Formula & Symmetry & Case & Functional & Remark & Result & expt. \\
\hline
In3Ga2Al2P7 & No. 160 & In_Ga^0 defect (site 2 of 2), relative to the pure elements, supercell of 42 atoms & vdW-DF2 & doubtful: it includes the strain energy of another functional's geometry & E_form 0.71 eV & - \\
CuH3NCl & No. 199 & Br_Cl defect, sublattice concentration 1/8 & HSE06 & - & substitution energy 0.31 eV & - \\
NbW3Se6Te2 & No. 6 & - & LDA & - & electronic DOS in a window of about ±0.4 eV centered on the Fermi energy 0.314 states/eV per atom & - \\
HfZr2Se3Te3 & - & two-dimensional (2D) nanosheet & vdW-DF3-opt2 & - & electron work function 5.19 eV & - \\
NaLaSe2 & No. 166 & (10-10) surface plane, film thickness 12.5 Å & TASK & - & IP 4.78 eV & - \\
GaAl3N3Sb & P3m1 & - & r2SCAN+rVV10 & - & volume per atom 14.4 Å³/atom & - \\
Hf6CuGa2 & No. 189 & V_Ga^0 defect, 27 atoms/cell & r2SCAN-L & - & electronic DOS in a window of about ±0.4 eV centered on the Fermi energy 0.935 states/eV per atom & - \\
RbTl2TaSe4 & I-42m & - & HSE06 & - & onset energy of strong light absorption (abs. coeff. 10/μm) 3.380 eV; reflectance (589 nm) 20.42 %; RI at 589 nm 2.649; k (589 nm) 0.000; RI at 193 nm 1.865; k (193 nm) 1.659 & - \\
CuAl8 & No. 139 & (100) surface plane, film thickness 8.4 Å & r²SCAN & - & surface energy γ 1.09 J/m² & - \\
Nb2RuSi2 & C2/m & neutral Si vacancy, 30-atom cell, from the pure elements & r2SCAN+D3(BJ) & - & E_form 3.88 eV & - \\
Mn3Al10 & P63/mmc & As substituting for Al (12-fold site), 1 in 20 & vdW-DF2 & - & electronic DOS in a window of about ±0.4 eV centered on the Fermi energy 0.592 states/eV per atom; net spin magnetisation per cell 0.002 μB; maximum local spin moment 0.000 μB & - \\
HfPtPd2 & Cmcm & (001) surface, 9.2 Å film & r2SCAN+SOC & - & electron work function 4.93 eV & - \\
BeAg2I4 & No. 121 & (101) surface plane, film thickness 11.2 Å & HSE06 & - & IP 6.75 eV & - \\
BaLa3 & No. 166 & (10-10) surface plane, film thickness 10.8 Å & HSE06 & - & theoretical band gap Eg 0.00 eV & - \\
YNb2B6 & No. 191 & (10-10) surface plane, film thickness 4.7 Å & PET-OMat-S (machine-learned potential) & - & surface energy γ 3.54 J/m² & - \\
cubic perovskite barium zirconium oxide & - & Lu_Ba defect, sublattice concentration 1/8 & GGA-PBEsol & - & theoretical width of the largest electronic gap close to EF 3.379 eV; theoretical energy gap between occupied and unoccupied states 0.000 eV & undoped BaZrO3 (perovskite, Pm-3m): band gap 5.0 eV (powder, optical spectroscopy) \\
Ti4Ga5Sn & No. 83 & (110) surface plane, film thickness 4.5 Å & HSEsol & - & theoretical band gap Eg 0.00 eV & - \\
Ag2HgGeS2Te2 & No. 42 & (110) surface plane, film thickness 12.0 Å & HSE06 & - & CBM depth below vacuum 4.04 eV & - \\
CoRh2Se2S2 & Imma & - & r²SCAN & - & electronic DOS in a window of about ±0.4 eV centered on the Fermi energy 0.620 states/eV per atom & - \\
MgTiTa2O8 & C2 & Nb substituting for Ti, 1 in 4 & DD-RSH-CAM & doubtful: differences from other cells or methods may come from unequal k-meshes, smearings or other settings & maximum local spin moment 0.532 μB & - \\
ZrCu3 & No. 12 & B_i^0 defect, 36-atom cell, Cu-rich growth conditions & GGA-PBEsol & - & E_form 0.65 eV & - \\
ordered CuIn0.5Al0.5Se2 & No. 121 & (100) surface plane, film thickness 14.2 Å & HSE06 & - & IP 5.13 eV & - \\
NbW2Mo & No. 225 & (110) surface plane, film thickness 4.5 Å & r²SCAN & - & electron work function 4.46 eV & - \\
Hf2TiVO8 & No. 47 & v_Hf^0 defect (site 2 of 2), 36 atoms/cell & HSE06 & doubtful: the result may owe much to the strain of another method's geometry & theoretical width of the largest electronic gap close to EF 2.066 eV; theoretical energy gap between occupied and unoccupied states 2.066 eV & - \\